- Ba2O9SrTi3 [Cmm2], biaxial ε∥ = -2.4%, (010) plane: PET-OMat-S (machine-learned potential) V/N 13 Å³ per atom
- C2WZr [P-6m2], biaxial ε∥ = +1.2%, (0001) plane: PBEsol DOS near EF (about ±0.2 eV) 0.646 states/eV per atom, avg. Fermi velocity vF 3.012 10⁵ m/s, E_strained − E_unstrained 5.708 meV/atom, average of the two in-plane principal stresses (tension taken as positive) 7.000 GPa
- bcc niobium: LDA DOS near EF (about ±0.2 eV) 1.469 states/eV per atom, avg. Fermi velocity vF 5.767 10⁵ m/s, direction-averaged Drude plasma frequency 9.646 eV, orientation-averaged ρλ product 3.766 10⁻¹⁶ Ω m²; vs experiment: plasma energy = 7.21 eV (from infrared Drude fit, optical), product of resistivity and mean free path = 3.7 10⁻¹⁶ Ω m² (the empirical constant of Goodman and Kuhn)
- InN6Sc5 [P2/m], uniaxial strain ∥ [010]: -2%: PBEsol0 calculated minimum direct band gap 2.135 eV
- MgSe2Zn [P3m1], biaxial ε∥ = -1.6%, (0001) plane: PBEsol V/N 24 Å³ per atom
- wurtzite cadmium oxide [P63mc]: PBEsol lowest zone-centre optic mode frequency (negative when imaginary) 54.53 cm-1
- Al2PN [P-4m2], at 2 GPa: PBEsol electronic density of states at the Fermi level N(EF) 0.118 states/eV per atom
- CuIn8Mn2Zn [P422]: PBE crystallographic density Dx 7.650 g/cm³, mean nearest-neighbor separation 2.803 Å, lattice parameter a 6.741 Å, c-axis lattice parameter 5.528 Å, avg. NN distance at the Zn site (10 neighbors) 2.882 Å
- O8Si2SnTi [Immm]: PBEsol V/N 10 Å³ per atom
- CoGeNi2Si2 [Pm]: PET-OMat-S (machine-learned potential) G_VRH 61.05 GPa, polycrystalline Young's modulus (Hill) 163.3 GPa, νH 0.337, polycrystalline longitudinal sound velocity 5.957 km s⁻¹, isotropic aggregate VS 2.951 km s⁻¹, θD from the mean sound velocity 430.2 K
- Ga7InSe8 [P3m1]: PET-OMAD-S+D3(BJ) (machine-learned potential) ΔHf -0.5 eV per atom
- Ni3Pd [Fm-3m], at a pressure of 5 GPa: PBE magnetization M 0.5 Bohr magnetons per atom; vs experiment: Ni0.75Pd0.25 (alloy, Fm-3m) at ambient pressure: saturation moment per atom = 0.59 μB
- Hg4ZnSe5 [R3m], -1% biaxial strain in the (0001) plane: BLYP E_strained − E_unstrained 1.786 meV/atom, average of the two in-plane principal stresses (tension taken as positive) -0.872 GPa
- LaNbO8TaY [P2], biaxial ε∥ = +1.5%, (001) plane: PBEsol lattice parameter a 5.266 Å, unit-cell edge length b 5.631 Å, c-axis lattice parameter 5.314 Å, crystallographic density Dx 6.683 g/cm³, mean nearest-neighbor separation 1.991 Å, minimum first-shell distance around La 2.383 Å
- SnGeO4 [Cmmm], +0.75% uniaxial strain along [010]: PET-MAD-S 1.6 (machine-learned potential) V/N 11 Å³ per atom
- MgNi2O8Ti2 [Cmce]: r²SCAN calculated Eg sampled on the k-grid (possibly larger than the full-zone gap, set to 0 when less than 0.1 eV) 0.00 eV
- BaCrSb2 [I4/mmm]: WC DOS near EF (about ±0.2 eV) 0.725 states/eV per atom, maximum site-projected spin moment 3.519 μB
- tantalum pentoxide [Pmmn], biaxial ε∥ = -0.5%, (100) plane: PBE V/N 14 Å³ per atom; vs experiment: unstrained Ta2O5 (Pmmm): volume = 12.73 Å³/atom (diffraction)
- Br6CdCs2Pb [Fm-3m], biaxial ε∥ = +1%, (001) plane: PET-OMat-S (machine-learned potential) V/N 40 Å³ per atom
- H3KMn [Pm-3m]: PBEsol lowest zone-centre optic mode frequency (negative when imaginary) 190.4 cm-1
- In2PAs [R3m]: SevenNet-0+D3(BJ) (machine-learned potential) V/N 27 Å³ per atom
- InNaO2Zn [I4mm], at a pressure of 7.5 GPa: PBEsol calculated minimum direct band gap 1.115 eV
- Al3Co [Imm2]: MACE-MPA-0 (machine-learned potential) (remark: without LO-TO splitting) top zone-centre optical mode 361 cm-1
- AgNiPdSn [Amm2]: r2SCAN+rVV10 (remark: doubtful: it includes the strain energy of another functional's geometry) ΔHf -0.2 eV per atom
- HfO6Sr2Ti [Pmm2], biaxial ε∥ = -1.5%, (001) plane: PBEsol V/N 13 Å³ per atom
- AlCu2GaO4 [P2/m], at a pressure of 7.5 GPa: PBE+D3 (remark: doubtful) hole effective mass mh* harmonically averaged over directions 1.038 mₑ
- GeO4Si [Cc], biaxial ε∥ = +0.8%, (001) plane: revPBE E_strained − E_unstrained 0.479 meV/atom, average of the two in-plane principal stresses (tension taken as positive) 0.607 GPa
- LaMn4Zn8 [I4/mmm]: PET-OMat-S (machine-learned potential) bulk modulus K 26 GPa
- MoS4W, two-dimensional (2D) nanosheet: r²SCAN valence band maximum below the vacuum level 6.0 eV
- AlGaO3 [R3c], (0001) biaxial strain, ε∥ = +1%, ε⊥ = 0: PW91 average electron effective mass 0.33 mₑ
- CoNiCu [C2], -4.5% biaxial strain in the (010) plane, other dimensions held: PBEsol (remark: doubtful) E_strained − E_unstrained 76.80 meV/atom
- Co5Ru3 [Pmm2], biaxial ε∥ = -1.5%, (010) plane: LDA lattice parameter a 3.466 Å, unit-cell edge length b 5.086 Å, c-axis lattice parameter 4.908 Å, crystallographic density Dx 11.48 g/cm³, mean nearest-neighbor separation 2.382 Å, minimum first-shell distance around Co 2.357 Å